Calculated properties

* Cd2Zn3Hg3S6Se2 (P1): MACE-MPA-0 (machine-learned potential) volume per atom 25.0 Å^3/atom
* HfSSe (P1, No. 1), Sb substitutional on Se (SbSe) (site 1 of 5), on 1 of 10 sublattice sites: DFT-LDA (remark: doubtful: it includes the strain energy of another functional's geometry) substitutional energy 2.40 eV
* CaF2-type cobalt disilicide, Sb substitutional on Co (SbCo), on 1 of 8 sublattice sites: HSE average DOS within approximately ±0.4 eV of the Fermi level 0.158 states/eV per atom
* AgTeCl2F4 (I4/mmm, No. 139): r²SCAN (remark: doubtful) mean nearest-neighbour distance of F 1.990 Å
* ZnSr2PAs (Cmc21, No. 36), (110) slab, slab thickness = 16.3 Å: GGA-PBEsol IP 2.74 eV
* A15 wolfram, substitutional Ag impurity (AgW) (14-fold site), with 6.25% silver: LAK average DOS within approximately ±0.4 eV of the Fermi level 0.445 states/eV per atom
* Ti2HfBa3O9 (P-3m1, No. 164), Sb substitutional on Ti (SbTi), on 1 of 6 sublattice sites: SCAN+rVV10 (remark: doubtful: it includes the strain energy of another functional's geometry) substitutional energy 6.52 eV
* Pd6Ge2Sb (P-62m): PET-OMat-S (machine-learned potential) volume per atom 16.2 Å^3/atom
* Cu2MgSe2 (R-3m, No. 166), (11-20) slab, slab thickness = 11.7 Å: HSE surface energy σ 0.46 J/m^2
* TiMn2Pt3 (Cmmm), (010) surface, 11.8 Å film: GGA-PBEsol (remark: not the ground state) magnetization M 1.22 μB per atom
* Al2Ru3Mo (P4/mmm, No. 123), (101) slab, slab thickness = 8.5 Å: DFT-LDA (remark: doubtful: it includes the strain energy of another functional's geometry) surface energy σ 3.17 J/m^2
* ZnPdLa2 (P21/m, No. 11), neutral vacancy on the Zn sublattice (VZn), pure-element reservoirs, 32-atom supercell: r2SCAN+rVV10 (remark: doubtful: it includes the strain energy of another functional's geometry) formation energy 0.97 eV
* Cu3ScY2 (P4/mmm, No. 123), (101) slab, slab thickness = 12.7 Å: r²SCAN average nearest-neighbour interatomic distance 2.790 Å, film thickness t from the outermost nuclear positions 11.64 Å, minimum interatomic distance 2.702 Å
* WTi2Cr2C5 (R-3m, No. 166), Mo substitutional on W (MoW), on 1 of 4 sublattice sites: GGA-PBEsol average DOS within approximately ±0.4 eV of the Fermi level 0.513 states/eV per atom, near-E_F spin polarization 19.76 %, M_tot per cell 8.484 Bohr magnetons, maximum local spin moment 1.077 Bohr magnetons
* ordered PdTe0.5SeS0.5 (P21, No. 4), (100) slab, slab thickness = 12.2 Å: r²SCAN (remark: doubtful: it includes the strain energy of another functional's geometry) surface energy σ 0.44 J/m^2
* RhLa2Si3 (P6/mmm, No. 191), neutral vacancy on the Rh sublattice (VRh), 24-atom supercell: r²SCAN average DOS within approximately ±0.4 eV of the Fermi level 0.448 states/eV per atom
* Mg4Au2Ag3 (P-3m1), neutral Mg-on-Ag antisite (8-fold site), 36-atom cell: rMS-RPBEl average DOS within approximately ±0.4 eV of the Fermi level 0.265 states/eV per atom
* CuAgLa (C2/m, No. 12), (001) slab, slab thickness = 11.5 Å: HSE (remark: doubtful: it includes the strain energy of another functional's geometry) surface energy σ 0.89 J/m^2
* In3HfSc2 (P4/mmm, No. 123), (101) slab, slab thickness = 12.2 Å: rev-vdW-DF2 workfunction 3.81 eV
* Al3Ga3P5As (P2, No. 3), Sn substitutional on Al (SnAl) (next to 1 As and 3 P), on 1 of 6 sublattice sites: HSE calculated largest energy gap near the Fermi level 1.980 eV, calculated HOMO-LUMO energy gap ΔE_HL 0.000 eV
* CsCaBr3 (Cmcm), (100) surface, 4.3 Å film: HSE surface energy σ 0.17 J/m^2
* FeNaGe2O6 pyroxene, (001) slab, slab thickness = 10.5 Å: HISS (remark: not the ground state) E_vac − E_CBM 5.34 eV
* CrIr7 (Fm-3m), Au substituting for Ir (next to 12 Ir), 1 in 28: r²SCAN average DOS within approximately ±0.4 eV of the Fermi level 0.761 states/eV per atom, near-E_F spin polarization 17.28 %, maximum local spin moment 2.721 Bohr magnetons
* ordered Na0.5Li0.5In0.5Ga0.5S2 (I-4, No. 82): GGA-PBEsol elastic stiffness coefficient c33 44.36 GPa, elastic stiffness coefficient c44 21.38 GPa, highest Γ-point phonon frequency of the simulation cell 338.2 cm⁻¹, Poisson's ratio (Voigt–Reuss–Hill average) 0.353, longitudinal wave speed c_L in a polycrystal 4.310 km/s, polycrystalline transverse sound velocity 2.056 km/s
* GaIn2N3 (C2221, No. 20), neutral interstitial Ga (Ga_i), 24-atom supercell: r²SCAN calculated HOMO-LUMO energy gap ΔE_HL 0.000 eV, calculated largest energy gap near the Fermi level 0.210 eV
* In2Au5 (C2/c, No. 15): GGA-PBEsol formation enthalpy -0.15 eV atom⁻¹
* NiCoBaP2, slab model of the (100) surface, ≈8-Å-thick layer: GGA-PBEsol workfunction 3.71 eV
* LiAlSi2O6 (C222): SevenNet-0 (machine-learned potential) volume per atom 13.4 Å^3/atom; vs observed: LiAlSi2O6 (C2/c): volume = 9.73 Å³/atom (293 K, diffraction)
* AlHf3N (Cmcm, No. 63), Mo substitutional on Hf (MoHf) (14-fold site), on 1 of 18 sublattice sites: r²SCAN average DOS within approximately ±0.4 eV of the Fermi level 0.462 states/eV per atom
* Zn8PtCa3 (R-3m, No. 166), neutral vacancy on the Ca sublattice (VCa) (16-fold site), 48-atom supercell: GGA-PBEsol average DOS within approximately ±0.4 eV of the Fermi level 0.419 states/eV per atom
* Ru3CoAl4, (100) film, about 8 Å thick ({110} on the underlying cubic axes), with Ni for the outermost Al: r²SCAN average DOS within approximately ±0.2 eV of the Fermi level 0.818 states/eV per atom, near-E_F spin polarization -39.13 %, maximum local spin moment 2.019 Bohr magnetons
* CdIn4As4Se (R3m), (11-20) surface, 4.3 Å film: SOGGA E_vac − E_CBM 3.57 eV